First-principles data

lanthanum bismuth aluminum oxide LaBiAl2O6 in P-3m1; PBEsol0; computed bandgap energy: 3.92 eV
barium zirconium titanium oxide Ba3ZrTi2O9 in Amm2; r2SCAN; computed bandgap energy: 2.55 eV
Ge9Sn2Si in Cm, uniaxial [001] strain of +1.5%, laterally clamped; LDA; computed bandgap energy: 0.00 eV
lead tin titanium oxide Pb2SnTiO6 in P4mm; rSCAN; computed bandgap energy: 2.46 eV
HfZrO4 in Pmmn; B3LYP; computed bandgap energy: 6.20 eV
hafnium platinum sulfide HfPtS4 in P2/m; PBE+D3(BJ); computed bandgap energy: 0.68 eV
lithium tungsten oxide Li2W2O7 in P-1, (001) in-plane biaxial strain of +1%; PBEsol; computed bandgap energy: 3.53 eV; vs measured: unstrained Li2W2O7 (P-1): optical gap 4.03 eV (powder, absorption onset in UV-Vis diffuse reflectance)
In2TeSe, sheet; GLLB-SC; computed bandgap energy: 2.10 eV
tantalum vanadium molybdenum oxide TaVMoO8 in Cm, (100) in-plane biaxial strain of -3%; r2SCAN; computed bandgap energy: 1.29 eV
InGaPAs in Pmm2; PBE (remark: doubtful: the gap is so narrow that the bands may be crossed or inverted); computed bandgap energy: 0.08 eV
Li2HOI in Pnma, +1.8% [100]/[010] shear strain; PBE0@PBE; computed bandgap energy: 6.07 eV
cobalt platinum nickel silicide CoPt2Ni3Si6 in P4mm; WC; computed bandgap energy: 0.00 eV
NaSrP in P-62m, +1% biaxial strain in the (0001) plane; HSE06@PBE; computed bandgap energy: 1.87 eV
rock-salt SrSe in Fm-3m; PBE0@PBE; computed bandgap energy: 3.86 eV; vs measured: band gap 3.81 eV (NaCl structure, 2 K, indirect, X-Gamma)
ordered Sn0.25Ge0.75O2 in P2, uniaxial strain ∥ [001]: +1%; HSE06@PBE; computed bandgap energy: 3.27 eV
1T-PtS2 in P-3m1, -3.6% (0001) biaxial strain, out-of-plane dimension fixed; GFN1-xTB (tight binding); computed bandgap energy: 0.00 eV; vs measured: unstrained PtS2 (P-3m1): band gap 0.95 eV (layer-type structure)
InB5N6 in P-62m, pressurized to 2 GPa; rev-vdW-DF2; computed bandgap energy: 1.98 eV
PbGe2SiO8 in P3; HSE06@PBE; computed bandgap energy: 3.37 eV
KScO2 in R-3m; PBE; computed bandgap energy: 3.72 eV
zinc blende ZnSe; PBE; computed bandgap energy: 1.14 eV; vs measured: band gap 2.58 eV (sphalerite, at Γ)
WSb in P63/mmc, on the lattice of CrSb; PBEsol; computed bandgap energy: 0.00 eV
rhombohedral Al4C3 in R-3m, +2% uniaxial strain along [0001]; PBEsol; computed bandgap energy: 1.20 eV; vs measured: unstrained Al4C3 (R-3m): band gap 2.3 eV (single crystal, optical absorption)
rock salt PbS; GW (G0W0 from PBE); computed bandgap energy: 0.63 eV; vs measured: band gap 0.4 eV (galena)
α-NaAlO2 in R-3m; HSE06@PBE; computed bandgap energy: 7.13 eV
fluorite CdF2 in Fm-3m; AM05; computed bandgap energy: 2.99 eV; vs measured: band gap 8.0 eV (approximate)
Fe-Co-Pd compound FeCo2Pd in P4mm, +3.6% (110) biaxial strain, out-of-plane dimension fixed; PBEsol; computed bandgap energy: 0.00 eV
zinc blende CdS, (001) in-plane biaxial strain of +2%; PBE0; computed bandgap energy: 2.36 eV; vs measured: unstrained CdS (F-43m): band gap 2.5 eV
strontium indium tantalum oxide Sr2InTaO6 in Fm-3m; PBE0; computed bandgap energy: 6.69 eV; vs measured: Sr2InTaO6 (P21/c): band gap 3.84 eV (powder, diffuse reflectance)
yttrium indium gallium nitride YInGa6N8 in C2/m; PBE0+D3(BJ); computed bandgap energy: 1.56 eV
Fe-Co-Pt compound FeCo6Pt7 in P4/mmm, pressurized to 10 GPa; r2SCAN; computed bandgap energy: 0.00 eV
calcium manganese fluoride CaMnF4 in I4/mcm; r2SCANh; computed bandgap energy: 4.48 eV
ordered Ge0.5Si0.5O2 in P2_1, (100) in-plane biaxial strain of -3.6%; PBE+D3; computed bandgap energy: 4.04 eV